Crystal; Symmetry; Theory; Remark; Result; experiment
rhombohedral sulfur; R-3, No. 148; vdW-DF-cx; -; "lattice constant a 10.543 Å; lattice constant c 4.126 Å"; a = 10.818, c = 4.28 Å (rhombohedral S6, hexagonal axes)
half-Heusler ZrNiSn; F-43m; MS2; -; volume 18.8 Å³ per atom; volume = 18.91 Å³/atom (diffraction)
C2GeTi3; P63/mmc, No. 194; r2SCAN; -; "isotropic shear modulus 137 GPa; isotropic Young's modulus 331 GPa; isotropic Poisson's ratio 0.206; elastic constant C11 377 GPa; elastic constant C12 97.5 GPa; elastic constant C13 98.1 GPa"; shear modulus = 142 GPa (300 K, ultrasonic pulse echo), Young's modulus = 347 GPa (polycrystal, 298 K, resonant ultrasound spectroscopy), Poisson's ratio = 0.19 (300 K, ultrasonic pulse echo)
gadolinium orthoferrite perovskite; -; PBE0; in its own antiferromagnetic order; magnetic moment 0.00 μB per atom; saturation moment per atom = 0.0098 μB (orthoferrite, in a saturating field, weak ferromagnetic moment of canted antiferromagnet)